First-principles data

When rhombohedral ordered AlP₀.₂As₀.₈ (R3m) is calculated with PET-MAD-S 1.6 (machine-learned potential), the formation energy from the elements is -0.63 eV atom⁻¹.
When B19 MoIr (Pmma) is calculated with vdW-DF-cx (remark: doubtful: it includes the strain energy of another functional's geometry), the formation energy from the elements is -0.35 eV atom⁻¹.
We ran HSE on the (112̄0) hexagonal BaAgAs surface (P6₃/mmc) (9.1 Å slab) and found that its E_vac − E_CBM is 2.66 eV.
We ran PET-MAD-S 1.6 (machine-learned potential) on tetragonal ordered Ta₀.₂Nb₀.₈N (I4/m) and found that its Hill shear modulus is 109.4 GPa, its modulus of elasticity (Hill average) is 288.7 GPa, its single-crystal elastic constant C11 is 452.2 GPa, its single-crystal elastic constant C12 is 201.6 GPa, its single-crystal elastic constant C13 is 116.8 GPa and its single-crystal elastic constant C33 is 626.0 GPa.
We ran GGA-PBE on rhombohedral PbCdTe₂ (R3̄m) and found that its mean atomic volume is 31.9 Å3/atom.
When a neutral iridium vacancy (site 2 of 2) in orthorhombic iridium dioxide (Cmmm) (biaxial ε_∥ = +1% on (110), 24 atoms/cell) is calculated with GGA-PBE, the DOS near E_F (about ±0.4 eV) is 0.598 states/eV per atom.
When In (I4/mmm) is measured, the volume is 26.14 Å³/atom (diffraction). We ran PET-OMAD-S (machine-learned potential) on bcc indium and found that its mean atomic volume is 25.8 Å3/atom.
In experiments on bulk BP (F-43m), the band gap is 2.0 eV (300 K). We ran HSE on the (110) surface of zinc-blende BP (F-43m) (4.8 Å film) (remark: doubtful: the step to a band edge, which was taken from another method's bands, may not hold here) and found that its calculated electronic band gap is 0.26 eV.
When a sheet of GeBi2Se2Te2 (R3m) (1 layer) is calculated with rev-vdW-DF2 (remark: doubtful), the E_vac − E_CBM is 5.66 eV.
When rhombohedral ordered Cs₀.₅Rb₀.₅I (R3̄m) is calculated with MACE-MPA-0 (machine-learned potential), the formation energy from the elements is -1.66 eV atom⁻¹.
We ran GGA-PBE on the (112̄0) hexagonal BaCuP surface (P6₃/mmc) (4.2 Å slab) and found that its avg. NN distance r_NN is 2.513 Å, its film thickness measured between the outermost atomic centers is 2.421 Å and its min. internuclear distance is 2.197 Å.
We ran GGA-PBEsol on nickel on the cobalt site in full-Heusler TiCo₂Sn (Ni doping level: 12.5%) (remark: doubtful: the average over energy may be far from the value at the Fermi level itself, and can even change the other way) and found that its spin polarisation near the Fermi level is -4.70 %.
We ran GGA-PBEsol on a neutral zinc vacancy (site 3 of 4) in 8H-zinc sulphide (P6₃mc) (Zn-rich limit, 48-atom supercell) and found that its defect formation enthalpy ΔH_f is 4.12 eV.
When a neutral tin vacancy (next to 6 Te) in trigonal Sn₃SeTe₂ (P3̄m1) (simulation box of 24 atoms) is calculated with r²SCAN, the calculated HOMO-LUMO energy gap ΔE_HL is 0.000 eV.
When the (001) surface of Au (Im-3m) (11.6 Å film) is calculated with revPBE, the DOS near E_F (about ±0.2 eV) is 0.281 states/eV per atom.
We ran HSE06@PBE on the (111) surface of antifluorite K2Se (Fm-3m) (12.9 Å film) and found that its IP is 4.02 eV.
We ran GGA-PBEsol on the (001) surface of TiGeO4 (P-421m) (5.9 Å film) and found that its calculated electronic band gap is 2.85 eV.
When the (101̄0) hexagonal Ni₆Ge₂P surface (P6̄2m) (10.6 Å slab) is calculated with GGA-PBEsol, the work function is 4.87 eV.
We ran MS2 on the (100) orthorhombic HfSnO₄ surface (Cmmm) (6.8 Å slab) and found that its IP is 7.82 eV.
Experiment gives As2Te3 (C2/m) a volume of 28.25 Å³/atom (diffraction). We ran PBE+D3(BJ) on monoclinic arsenic tritelluride and found that its mean atomic volume is 27.2 Å3/atom.
We ran PET-MAD-S 1.6+D3(BJ) (machine-learned potential) on the (100) orthorhombic Ga₂AlAsSb₂ surface (Imm2) (6.4 Å slab) and found that its γ_surf is 0.79 J/m².
When sulfur on the chlorine site in orthorhombic CsHClF (Ima2) (1 in every 8 substituted) is calculated with r2SCAN+D4, the net spin magnetic moment per cell is 1 μ_B and the largest on-site spin moment is 0.256 μ_B.
When a two-dimensional (2D) nanosheet of monoclinic ordered W₀.₅Mo₀.₅S₁.₂₅Se₀.₇₅ (Cm) (2-layer slab) is calculated with LDA (remark: doubtful), the E_vac − E_CBM is 3.94 eV.
When Mg4ZnO5 (Immm) is calculated with rigid-ion Morse (force field), the bulk elastic modulus is 172 GPa.